Simulation summary

DFT-r2SCAN predicts that a (010)-oriented Sr2Bi2O2Se3 surface [C2/m] (film thickness 8.1 Å) has a computed minimum direct energy gap of 1.865 eV.
DFT-HSE06 predicts that a (010)-oriented SnGeSi surface [Imma] (8.4-Å-thick slab passivated with hydrogen) has a computed minimum direct energy gap of 0.798 eV.
HSEsol+SOC gives the (11-20) surface of BaCaAu2As2 [P-3m1] (11.1 Å film) (remark: doubtful: the gap is so narrow that the bands may be crossed or inverted) a computed minimum direct energy gap of 0.091 eV.
DFT-HSE06 predicts that SrSbS2I [P2_1/m] has a computed minimum direct energy gap of 2.893 eV.
HSE03 predicts that a sheet of InSe2 [C2/m] (1 layer) has a computed minimum direct energy gap of 1.474 eV.
DFT-HSE06 predicts that a (10-11)-oriented Hf3N4 surface [R-3m] (film thickness 14.6 Å) has a computed minimum direct energy gap of 2.604 eV. In the lab, bulk Hf3N4 (I-43d) shows a band gap of 2.05 eV (soft X-ray absorption and emission spectroscopy).
DFT-HSE06 gives a (11-20)-oriented TaAlN2 surface [P3m1] (film thickness 4.7 Å) (remark: doubtful) a computed minimum direct energy gap of 0.783 eV.
DFT-HSE06 predicts that ZnSiO3 [Pnc2] has a computed minimum direct energy gap of 5.020 eV.
DFT-r2SCAN gives a (010)-oriented LaBrI2 surface [P2_1/m] (film thickness 11.4 Å) a computed minimum direct energy gap of 2.497 eV.
GW (G0W0 from r2SCAN) predicts that AgBO2 [C2/c] has a computed minimum direct energy gap of 3.606 eV.
HSE06@PBE predicts that Ga5NP4 [Imm2] has a computed minimum direct energy gap of 1.106 eV.
HSE03 gives a (11-20)-oriented Mg2HgZn2Se5 surface [R3m] (film thickness 8.3 Å) a computed minimum direct energy gap of 2.354 eV.
DFT-PBEsol gives the (100) surface of CsBeF3 [P212121] (4.8 Å film) a computed minimum direct energy gap of 6.585 eV.
HSEsol predicts that a (100)-oriented alpha-V2O5 surface [Pmmn] (film thickness 3.5 Å) has a computed minimum direct energy gap of 4.138 eV. Experiment gives bulk V2O5 (Pmmn) a smallest direct gap of 2.3 eV (powder, diffuse reflectance).
DFT-HSE06 gives the (111) surface of Li2PtH6 [Fm-3m] (7.6 Å film) a computed minimum direct energy gap of 4.858 eV.
DFT-HSE06 predicts that a (010)-oriented Cs2AgNbS4 surface [Fddd] (film thickness 7.0 Å) has a computed minimum direct energy gap of 3.247 eV.
DFT-HSE06 gives a (110)-oriented Cs2HgF6 surface [Fm-3m] (film thickness 6.4 Å) (remark: doubtful) a computed minimum direct energy gap of 0.659 eV.
HISS+SOC predicts that ZrSn2S6 [P-31m] has a computed minimum direct energy gap of 2.125 eV and a directionally averaged hole effective mass (harmonic mean) of 0.936 m_0.
HSE03 gives Cs2MgI4 [I4/mmm] a computed minimum direct energy gap of 3.580 eV and a directionally averaged hole effective mass (harmonic mean) of 0.929 m_0.
HSE06@PBE gives Mg2Si [Fm-3m] a computed minimum direct energy gap of 2.563 eV. Experimentally, it has a smallest direct gap of 2.17 eV (roughly, at 77 K, by reflectivity).
DFT-HSE06 gives a (001)-oriented CaTiF6 surface [Fm-3m] (film thickness 12.3 Å) a computed minimum direct energy gap of 6.767 eV.
DFT-HSE06 predicts that the (10-11) surface of SrMg2P2O8 [P-3] (3.9 Å film) has a computed minimum direct energy gap of 5.630 eV.
DFT-HSE06 predicts that a (100)-oriented HfGeO4 surface [I4_1/amd] (film thickness 10.0 Å) has a computed minimum direct energy gap of 5.169 eV.
r2SCAN+D3(BJ) predicts that a freestanding sheet of CdBr2 [R-3m] (3-layer) has a computed minimum direct energy gap of 3.653 eV.
DFT-HSE06 predicts that a (11-20)-oriented RbNaHg2Br6 surface [R-3] (film thickness 3.6 Å) (remark: doubtful: the cells may differ in a second way, such as a distortion that only some of them made, so their differences needn't come from the stated change) has a computed minimum direct energy gap of 4.129 eV.
HISS gives a (101)-oriented slab of Ca3W2N6 (slab thickness of about 8 Å, surface indexed in the ordered cell) a computed minimum direct energy gap of 2.087 eV.
DFT-PBEsol gives a (100)-oriented slab of Mg3Hf2TiN6 (slab thickness of about 13 Å, surface indexed in the ordered cell) a computed minimum direct energy gap of 0.925 eV.
MS-PBEl gives a (11-20)-oriented BaMgBiH surface [P3m1] (film thickness 9.6 Å) a computed minimum direct energy gap of 1.642 eV.
DFT-HSE06 gives a (110)-oriented Ca2NbN3 surface [C2/c] (film thickness 10.8 Å) a computed minimum direct energy gap of 1.756 eV.
DFT-HSE06 gives the (110) surface of MgSnBi2 [I-42d] (7.1 Å film) a computed minimum direct energy gap of 0.680 eV.
DFT-HSE06 predicts that Cd2GeSe4 [I-42m] has a computed minimum direct energy gap of 2.365 eV.
rVV10 predicts that a sheet of InSbSe3 [Cmc21] (2 layers) has a computed minimum direct energy gap of 0.812 eV. When bulk InSbSe3 (Pnma) is measured, the band gap is 0.92 eV (optical measurement).